Computed values

- thallium cobalt trichloride (TlCoCl₃) in P6₃/mmc, no. 194, parallel spins: MS-B86bl maximum local spin moment 2.581 μB
- CaCoF6 in R-3m, on the lattice of BaCoF6: TASK maximum local spin moment 3.530 μB
- rhombohedral La₂MnNiO₆ in R-3, no. 148: hybrid DFT (HSE06) maximum local spin moment 3.071 μB; vs observed: La2MnNiO6 (double perovskite): ordered moment = 3 μB (ceramic, for Mn, neutron diffraction)
- Na2Co2TeO6 in C2/m: DFT (r2SCAN) maximum local spin moment 2.649 μB; vs observed: ordered moment = 1.83 μB (for Co, 1.6 K, neutron powder diffraction)
- BaYb₂NiO₅ in Immm, no. 71, [001] axis strained uniaxially by +1.5%: HLE17 (remark: 4f moments left out) maximum local spin moment 1.575 μB
- NaAg₃VTe₄ in P-43m, no. 215: sX-LDA maximum local spin moment 2.298 μB
- CdMnSe₂ in R3m, no. 160: PBEsol+U (remark: not the ground state) maximum local spin moment 4.398 μB
- HfZrMoTiO₈ in P222, no. 16: DFT-PBEsol maximum local spin moment 1.105 μB
- CdCoRhO4 in Pnma: DFT (r2SCAN) maximum local spin moment 0.000 μB
- Pb₂V₃O₈ in C2/m, no. 12: hybrid DFT (HSE06) maximum local spin moment 1.029 μB
- La₆IrO₁₂ in R-3, no. 148: DFT (r2SCAN) maximum local spin moment 1.653 μB
- PbMn₂Cl₆ in P-31m, no. 162: vdW-DF2 maximum local spin moment 4.393 μB, E_MCA (positive: easy axis, negative: easy plane) -0.043 meV/atom, magnetocrystalline anisotropy energy per unit volume (positive values favor an easy axis) -0.277 MJ/m³, m_L (most magnetic element) 0.006 μB
- CuCrO2 in P63/mmc, spins 90° spiral: LDA+U maximum local spin moment 2.503 μB, energy relative to the ferromagnetically initialized state -0.082 meV per Cr atom; vs observed: CuCrO2 (R-3m): ordered moment = 2.8 μB (for Cr, give or take 0.2, the largest moment of an elliptical helix, at 5 K, by neutron diffraction, on a single crystal)
- BiCrCl₆ in C2, no. 5: DD-RSH-CAM maximum local spin moment 3.036 μB
- NiC2N2SeS in Cm, spins parallel: PBEsol+SOC maximum local spin moment 1.248 μB, maximum magnitude of the site-projected orbital moment 0.098 μB
- Ba2OsBiO6 in R-3: HSE12s maximum local spin moment 2.308 μB
- manganese selenide (MnSe) in P6₃/mmc, no. 194, ↑↑↓↓ spin order: hybrid DFT (HSE06) maximum local spin moment 4.322 μB
- cesium hexafluoroosmate(V) (CsOsF₆) in R-3m, no. 166, +1% axial strain along [1-100] at fixed cross-section: DD-RSH-CAM maximum local spin moment 2.560 μB
- Ruddlesden-Popper Sr₃Mn₂O₇: DFT (r2SCAN) maximum local spin moment 2.760 μB
- AgRu in P4/mmm: WC (remark: doubtful) maximum local spin moment 0.000 μB
- CsRbMgCrH6 in P3m1, spins ferromagnetic: r2SCAN+rVV10 maximum local spin moment 1.579 μB
- In2MnZnF6 in Fm-3m: N12 maximum local spin moment 4.515 μB
- oxygen (O) in P4₂/mnm, no. 136, under 2 GPa: LDA+SOC maximum local spin moment 0.801 μB, maximum magnitude of the site-projected orbital moment 0.001 μB
- IrIn₂BiO₈ in Cmmm, no. 65: DFT (r2SCAN) maximum local spin moment 1.141 μB